{"formula": "MgCdGa4O8", "sg": "No. 216", "case": "(001) plane strained biaxially by -2%", "xc": "GFN1-xTB (tight binding)", "strain-induced change in total energy [meV/atom]": 2.558, "average in-plane normal stress (+ tensile, − compressive) [GPa]": -1.825}
{"formula": "cubic perovskite PbHfO3", "case": "P = 5 GPa", "xc": "SevenNet-l3i5 (machine-learned potential)", "longitudinal acoustic velocity (polycrystalline average) [km/s]": 5.423, "transverse acoustic velocity v_T in polycrystalline form [km/s]": 2.914, "Debye temperature derived from elastic moduli [K]": 402.4}
{"formula": "Cs3BrI2", "sg": "I4/mmm", "case": "-1.5% biaxial strain in the (001) plane", "xc": "r2SCAN meta-GGA", "atomic volume [Å^3/atom]": 54.5}
{"formula": "defect chalcopyrite ZnGa2S4", "sg": "No. 82", "case": "(001) plane strained biaxially by -2%", "xc": "DFT (PBEsol)", "atomic volume [Å^3/atom]": 20.2}
{"formula": "Sn2GeSiO8", "sg": "No. 10", "case": "(001) plane strained biaxially by +1.5%", "xc": "rigid-ion Morse (force field)", "strain-induced change in total energy [meV/atom]": 5.687, "average in-plane normal stress (+ tensile, − compressive) [GPa]": 5.756}
{"formula": "PbSe", "case": "isolated sheet", "xc": "DFT (PBE)", "ionization potential (IP) [eV]": 4.51}
{"formula": "WMoS4", "sg": "No. 187", "case": "P = 1.5 GPa", "xc": "PBE+D3(BJ)", "calculated band gap E_g [eV]": 0.71, "measured": "WMoS4 (alloy, P63/mmc) at ambient pressure: band gap 1.4 eV (photoluminescence at ambient conditions)"}
{"formula": "Zr3N2O3", "sg": "No. 36", "xc": "r2SCAN meta-GGA", "cell parameter a [Å]": 3.967, "cell parameter along the b axis [Å]": 10.75, "lattice parameter c [Å]": 10.80, "calculated density [g/cm^3]": 5.044, "average nearest-neighbor distance [Å]": 2.079}
{"formula": "MnCu2F6", "sg": "P21/c", "xc": "PBE+U", "cell parameter a [Å]": 4.761, "cell parameter along the b axis [Å]": 4.762, "lattice parameter c [Å]": 10.69, "conventional unit cell angle β [degrees]": 111.5}
{"formula": "Cd3PBi", "sg": "No. 67", "case": "P = 2 GPa", "xc": "PBE+D3(BJ)", "remark": "doubtful", "near-Fermi-level density of states (DOS, window half-width ≈ 0.2 eV) [states/eV per atom]": 0.314}
{"formula": "Be2Zn2S3Se", "sg": "No. 156", "xc": "GLLB-SC", "conduction-band effective mass [m_e]": 0.27}
{"formula": "SnPb2SiGe4", "sg": "No. 38", "case": "(010) plane strained biaxially by -0.75%", "xc": "r2SCAN meta-GGA", "strain-induced change in total energy [meV/atom]": 1.179, "average in-plane normal stress (+ tensile, − compressive) [GPa]": -0.863}
{"formula": "Ga5PAs4", "sg": "No. 160", "xc": "PBE+D3(BJ)", "hole conductivity effective mass (directional harmonic mean) [m_e]": 0.098}
{"formula": "Y", "sg": "No. 166", "case": "P = 6 GPa", "xc": "MEAM (force field)", "ΔH relative to the hexagonal close-packed structure [meV/atom]": 17.63}
{"formula": "Ta5MoC3N3", "sg": "No. 156", "case": "uniaxial strain ∥ [11-20]: +2%", "xc": "DFT-LDA", "near-Fermi-level density of states (DOS, window half-width ≈ 0.4 eV) [states/eV per atom]": 0.360, "strain-induced change in total energy [meV/atom]": 7.255, "uniaxial normal stress (compression negative) [GPa]": 10.62}
{"formula": "brucite MgH2O2", "sg": "No. 164", "xc": "rev-vdW-DF2", "atomic volume [Å^3/atom]": 8.2, "measured": "volume 8.15 Å³/atom (diffraction)"}